Simulation summary

CoRh2S4 (Fd-3m) / DFT-r2SCAN / lattice constant a: 9.604 angstrom / density: 5.893 g/cm^3 / average nearest-neighbor distance: 2.195 angstrom / mean bond length at the S site for 4-fold coordination: 2.313 angstrom; vs observed: a = 9.8 Å (spinel)
Ba2SrFe3O9 (P-3m1) / DFT-r2SCAN / mean atomic volume: 11.9 Å³/atom
Y₄AgAl₃, film, in (110) orientation,, about 10 Å thick, with Ga for the outermost Al / DFT-r2SCAN / electron work function: 3.28 eV
TaNb₂Co₉, film, in (0001) orientation,, about 12 Å thick (on the ordered crystal's own axes), with Ir for the outermost Co / PBEsol+DMFT / largest paramagnetic-state d-shell local moment at long times: 0.279 μB / largest instantaneous d-electron local moment: 1.735 μB / quasiparticle mass enhancement: 1.378
lutetium cobaltite perovskite (Pnma) / DFT-HSE06 / calculated direct gap E_g,dir: 3.225 eV
Co5Pt7 (Cm), neutral H interstitial, 36-atom cell, Pt-rich / DFT-r2SCAN / ΔE_f: 0.60 eV
(110)-oriented InGaNAs surface (Pmc2₁), 6.6 Å film / DFT (LDA) (remark: doubtful: it includes the strain energy of another functional's geometry) / surface energy σ: 0.74 J/m2
(110)-oriented LaYAg₂ surface (Fm-3m), 10.4 Å film / DFT (LDA) (remark: doubtful: it includes the strain energy of another functional's geometry) / surface energy σ: 1.01 J/m2
Ga₇AlTe₄Se₄ (P3m1), neutral selenium-on-gallium antisite defect (SeGa) (site 6 of 7), 48-atom cell, from the pure elements / DFT-r2SCAN (remark: doubtful: it includes the strain energy of another functional's geometry) / ΔE_f: 2.55 eV
Ni₃Sb (Pm-3n), neutral nickel vacancy (VNi), 32-atom cell / DFT-PBEsol (remark: doubtful: the average over energy may be far from the value at the Fermi level itself, and can even change the other way) / near-Fermi-level density of states (DOS, window half-width ≈ 0.4 eV): 1.141 states/eV per atom
Hf2AlN MAX phase (P63/mmc), neutral H interstitial, 32-atom cell, from the pure elements / r2SCAN+SOC (remark: doubtful: it includes the strain energy of another functional's geometry) / ΔE_f: -0.06 eV
Rb₂LiCdF₆ (Fm-3m) / SevenNet-0 (machine-learned potential) / Hill-averaged shear modulus G_H: 13.34 GPa / E_Hill: 35.87 GPa / c11: 50.15 GPa / c12: 32.62 GPa / c44: 17.67 GPa / Poisson's ratio ν_H in the Hill approximation: 0.345
CaCu₄Zn₂, film, in (101) orientation,, about 8 Å thick (on the ordered crystal's own axes), with Ag for the outermost Cu / DFT-HSE06 / near-Fermi-level density of states (DOS, window half-width ≈ 0.2 eV): 0.384 states/eV per atom
AmOCl (P4/nmm), (100) surface, 7.9 Å film / HSEsol / total magnetic moment per atom: 2.00 μ_B/atom
(010)-oriented Nb₃Ru surface (Cmcm), 9.0 Å film / DFT-r2SCAN / surface energy σ: 2.55 J/m2
Ti₂Nb₂CN₃ (P4mm) / DFT-HSE06 / near-Fermi-level density of states (DOS, window half-width ≈ 0.4 eV): 0.352 states/eV per atom
Mg₅NiZn₄ (P4/mmm) / PET-OMat-S (machine-learned potential) / formation energy per atom: -0.10 eV per atom
V₄Fe₅Al (P4/mmm) / PBEsol+DMFT / largest paramagnetic-state d-shell local moment at long times: 0.880 μB / largest instantaneous d-electron local moment: 1.903 μB / quasiparticle mass enhancement: 1.946
(110)-oriented MoIr surface (P4/mmm), 7.7 Å film / DFT-HSE06 / calculated energy band gap: 0.00 eV; vs observed: bulk MoIr (Pmma): band gap 0 eV (a metal, no gap)
(11-20)-oriented CaAg₂S₂ surface (P-3m1), 4.1 Å film / r2SCAN+SOC / calculated energy band gap: 1.55 eV
TaRu6Al5 (C2/m), Au substituting for Ru (next to 7 Al, 6 Ru and 1 Ta), 1 in 18 / DFT-HSE06 (remark: doubtful: it includes the strain energy of another functional's geometry) / substitutional energy: -0.29 eV
Al5PSb4 (R3m), (11-20) surface, 4.3 Å film / N12 (remark: doubtful: it includes the strain energy of another functional's geometry) / surface energy σ: 0.44 J/m2
Mg₂AgGeTe₄ (I-42m), substitutional silicon impurity at the germanium site (SiGe), 1 in 5 / DFT-PBEsol / substitutional energy: 0.03 eV
NbCu₂Zn₃ (P4/mmm) / r2SCAN+SOC / near-Fermi-level density of states (DOS, window half-width ≈ 0.2 eV): 0.364 states/eV per atom
SnPt₂O₆ (C2/m), freestanding sheet, 2 layers / DFT-PBEsol / electron affinity: 5.19 eV
(11-20)-oriented Zr₆AlO surface (R-3), 4.2 Å film / HISS (remark: doubtful: it includes the strain energy of another functional's geometry) / surface energy σ: 2.10 J/m2
ZrMn₄In (F-43m), substitutional niobium impurity at the zirconium site (NbZr), 1 in 4 / DFT-PBEsol / near-Fermi-level density of states (DOS, window half-width ≈ 0.4 eV): 1.238 states/eV per atom / spin polarization near the Fermi level: 30.82 % / total magnetization of the cell: 9.709 μB / max. atomic spin moment m_s: 0.800 μB
PtCu4 (I4/mmm), (110) surface, 7.7 Å film / DFT-HSE06 / electron work function: 4.74 eV
Zr₃Ga₅ (Cmcm), substitutional titanium impurity at the zirconium site (TiZr) (9-fold site), 1 in 12 / PET-MAD-S 1.6 (machine-learned potential) / substitutional energy: 0.54 eV
LiAgAl₂S₄ (I-42m), neutral aluminum-on-silver antisite defect (AlAg), 40-atom cell, from the pure elements / DFT-r2SCAN / ΔE_f: 2.24 eV
copper metasilicate (Pmma), substitutional phosphorus impurity at the oxygen site (PO) (2-fold site), 1 in 18 / DD-RSH-CAM (remark: not the ground state; doubtful) / calculated widest DOS gap near the Fermi level E_F: 2.866 eV; vs observed: undoped CuSiO3 (dehydrated dioptase, R-3): band gap 3.52 eV (powder, 300 K, UV-VIS reflectance)
Mg3FeO4 (Pm-3m) / LAK (remark: doubtful: it includes the strain energy of another functional's geometry) / formation energy per atom: -2.55 eV per atom